[PBEsol] FeAl (space group Imma), at 2 GPa: DOS near E_F (about ±0.2 eV) = 0.852 states/eV per atom, mean magnitude of the group velocity on the Fermi surface = 2.746 10⁵ m/s, spin polarization around the Fermi energy = -26.93 %, maximum local spin moment = 1.710 μ_B; vs expt.: FeAl (Pm-3m) at ambient pressure: ordered moment 0 μB (for Fe)
[MACE-MPA-0 (machine-learned potential)] Zn2SeTe (space group P3m1): lowest zone-centre optic mode frequency (negative when imaginary) = 33.27 cm⁻¹
[LDA] Sn3HfSSe7 (space group P3m1), (0001) biaxial strain, ε_∥ = +2.4%, ε_⊥ = 0: strain energy = 11.54 meV atom⁻¹, avg. in-plane stress (+ = tension) = 3.206 GPa
[r2SCAN] barium strontium platinum germanide BaSrPt2Ge6 (space group Amm2): V/N = 21.1 Å³/atom
[PET-OMAD-S (machine-learned potential)] Ca-Cd compound Ca4Cd (space group I4/m): formation enthalpy = -0.13 eV/atom
[PET-OMat-S (machine-learned potential)] Al5InN4As2 (space group R3): formation enthalpy = -0.69 eV/atom
[r2SCAN] CuHg2GaSe4 (space group I-4), +1.5% shear strain between [110] and [001]: strain energy = 0.515 meV atom⁻¹, τ = 0.436 GPa
[r2SCAN] Ba-Pd-Zn compound BaPdZn2 (space group R3m): computed E_g = 0.00 eV
[PET-OMAD-S (machine-learned potential)] SnGe2SiO8 (space group Cmmm): lowest zone-centre optic mode frequency (negative when imaginary) = 130.1 cm⁻¹, average lattice thermal conductivity at 300 K = 21.65 W/mK, mean κ_lat of the monoisotopic crystal at T = 300 K = 22.45 W/mK
[SevenNet-0 (machine-learned potential)] Ba-Ni-Pt compound Ba4NiPt (space group P2/m): V/N = 48.0 Å³/atom
[r2SCAN] Ca3SeC3 (space group P-6m2), -0.75% axial strain in the [0001] direction: V/N = 18.9 Å³/atom
[SevenNet-0 (machine-learned potential)] scandium ruthenium silver carbide Sc2RuAgC (space group P4/mmm): V/N = 16.4 Å³/atom
[PET-OMat-S (machine-learned potential)] magnesium mercury zinc telluride MgHgZn2Te4 (space group P3m1), (0001) biaxial strain, ε_∥ = -3%, ε_⊥ = 0 (remark: without LO-TO splitting): top zone-centre optical mode = 285 cm⁻¹
[PET-MAD-S 1.6 (machine-learned potential)] Li2CdSiSe2STe (space group Cm): V/N = 24.4 Å³/atom
[HSE06] Sc-Ag-Cd compound ScAgCd2 (space group Fm-3m), biaxially strained by +1.6% in the (111) plane: computed E_g = 0.00 eV
[Tersoff (force field)] SiGe2 (space group C222_1): mixing enthalpy (reference states: Ge and Si, both in space group P43212) = 18.47 meV atom⁻¹
[LDA (VWN)] Ca4S3Se (space group P4/mmm), 1 GPa: computed minimum direct band gap = 2.000 eV
[PBEsol] Y-Hf-Rh compound YHf2Rh3 (space group P4/mmm) (remark: without LO-TO splitting): top zone-centre optical mode = 171 cm⁻¹
[PBEsol] ScTlS2 (space group R-3m) (remark: doubtful: two programs disagree under PBEsol): effective mass of electrons = 0.89 m_e
[LAK] Mo3AsP2 (space group R32) (remark: doubtful: it includes the strain energy of another functional's geometry): formation enthalpy = -0.47 eV/atom
[r2SCAN] Hg4MgZnSeTe5 (space group Cm) (remark: doubtful: the gap is so narrow that the bands may be inverted): m_h* (harmonic average over directions) = 0.066 m_e
[SevenNet-0 (machine-learned potential)] cadmium lead oxide CdPbO3 (space group R-3): K_0 = 107 GPa
[PBEsol] B1 SrO, biaxially strained by +1.2% in the (110) plane: strain energy = 2.652 meV atom⁻¹, avg. in-plane stress (+ = tension) = 2.218 GPa
[r2SCAN] Zr-Al compound Zr2Al3 (space group Fdd2): electron-phonon mass enhancement parameter λ = 0.319, average distance an electron travels between collisions at 300 K = 6.048 nm